Calculated properties

As measured, SrSi2 (P4332) has a volume of 23.26 Å³/atom (diffraction). r²SCAN gives strontium disilicide (P6/mmm, no. 191) an average volume per atom of 22.7 Å³ per atom.